[HSE06] BeGeF6 [R-3]: calculated E_g (direct) = 8.62 eV, calculated band gap including spin-orbit coupling = 8.60 eV
[HSE06] ScTa₃O₆ [P-62m]: calculated E_g (direct) = 2.13 eV
[r2SCAN] NaIrO₂ [R-3m]: bulk elastic modulus = 132 GPa
[G₀W₀@PBEsol] L12 AgAu₃, start: PBEsol: electron lifetime at 2 eV (G0W0 on PBEsol) = 16.5 fs, electron inelastic mean free path at 2 eV (G0W0 on top of PBEsol) = 24.5 nm, G0W0/PBEsol hot-hole lifetime at 2 eV = 23.0 fs, hole IMFP at 2 eV from PBEsol-based G0W0 = 7.3 nm, electron inelastic mean free path at 5 eV (G0W0 on top of PBEsol) = 4.3 nm
[HSE06] BiInS3 [Pnma]: calculated band gap = 2.26 eV [experimental value: BiInS3 (Pnma): band gap 1.3 eV (film, 500 nm, optical absorption)]
[r2SCAN] Be₆B₂S [Immm], (011) surface: surface energy σ = 1.02 J/m^2
[r2SCAN] SmLu₃O₆ [Ia-3]: ρ_calc = 8.85 g cm⁻³, E_hull (compound itself excluded from the hull) = 18 meV atom⁻¹
[r2SCAN] Li₃B₃Te₂O₁₂ [Ia-3d], (100) surface: surface energy σ = 1.11 J/m^2